Computed values

Task: estimate the PET-OMat-S (machine-learned potential) result for Au2Pb (space group Fd-3m) (remark: without LO-TO splitting).
Answer: top zone-centre optical mode 168 1/cm

Q: What does GGA-PBEsol give for Ti4CoIr3Sb4 (space group P-43m, no. 215) (remark: without LO-TO splitting)?
A: The top zone-centre optical mode is 292 1/cm.

Task: estimate the rVV10 result for GaAsP2Se6 (space group R3, no. 146) (remark: without LO-TO splitting).
Answer: top zone-centre optical mode 424 1/cm

Task: estimate the PET-OMat-S (machine-learned potential) result for GeGa2Se2Te2 (space group I-4m2, no. 119) (remark: without LO-TO splitting).
Answer: top zone-centre optical mode 183 1/cm

Q: What does PBE+D3(BJ) give for TaSe2 (space group R-3m) (remark: without LO-TO splitting)?
A: The top zone-centre optical mode is 269 1/cm.

Task: estimate the PET-OMat-S (machine-learned potential) result for hcp Y (space group P63/mmc) (-1.2% biaxial strain in the (0001) plane) (remark: without LO-TO splitting).
Answer: top zone-centre optical mode 134 1/cm

Task: estimate the GGA-PBEsol result for lithium gallium oxide (space group R-3m, no. 166) (using the LiInO2 cell parameters) (remark: without LO-TO splitting).
Answer: top zone-centre optical mode 465 1/cm

As measured, GaN (F-43m) has a highest zone-centre phonon of 552 cm⁻¹.
Task: estimate the r²SCAN+D4 result for zinc-blende gallium(III) nitride (remark: without LO-TO splitting).
Answer: top zone-centre optical mode 559 1/cm

Q: What does RPBE give for α-LiAlO2 (space group R-3m) (-1.5% uniaxial strain along [0001], other dimensions held) (remark: without LO-TO splitting)?
A: The top zone-centre optical mode is 698 1/cm.

Measurements on unstrained ZrSiS (tetragonal PbFCl-type, P4/nmm) find a highest zone-centre phonon of 347 cm⁻¹ (single crystal, 300 K, Raman spectroscopy).
Q: What does GGA-PBEsol give for zirconium silicon sulfide (space group P4/nmm, no. 129) (+2.4% equibiaxial strain in (001)) (remark: without LO-TO splitting)?
A: The top zone-centre optical mode is 345 1/cm.

Q: What does SevenNet-l3i5 (machine-learned potential) give for Ag4In (space group P-6m2, no. 187) (remark: without LO-TO splitting)?
A: The top zone-centre optical mode is 153 1/cm.

When unstrained SnO2 (rutile, P42/mnm) is measured, the highest zone-centre phonon is 779.5 cm⁻¹ (powder, 80 K, Raman spectroscopy).
Q: What does GGA-PBEsol give for alpha-PbO2-type stannic oxide (+2% biaxial strain parallel to (010), zero out-of-plane strain) (remark: without LO-TO splitting)?
A: The top zone-centre optical mode is 672 1/cm.

Q: What does GGA-PBEsol give for calcium titanium oxide (space group Pm-3m, no. 221) (using the SrTiO3 cell parameters) (remark: without LO-TO splitting)?
A: The top zone-centre optical mode is 540 1/cm.

In the lab, unstrained SiO2 (P42/mnm) shows a highest zone-centre phonon of 966.2 cm⁻¹ (Raman).
Q: What does GGA-PBE give for beta-quartz silicon dioxide (+4.5% equibiaxial strain in (0001)) (remark: without LO-TO splitting)?
A: The top zone-centre optical mode is 1110 1/cm.

In the lab, TlCl (Pm-3m) shows a zone-centre TO phonon of 63 cm⁻¹ (infrared reflectivity oscillator fit).
Q: What does GGA-PBEsol give for B1 thallium(I) chloride (remark: without LO-TO splitting)?
A: The top zone-centre optical mode is 77 1/cm.

Q: What does PET-OMat-S (machine-learned potential) give for CoPt3GeSi3 (space group Pm, no. 6) (remark: without LO-TO splitting)?
A: The top zone-centre optical mode is 398 1/cm.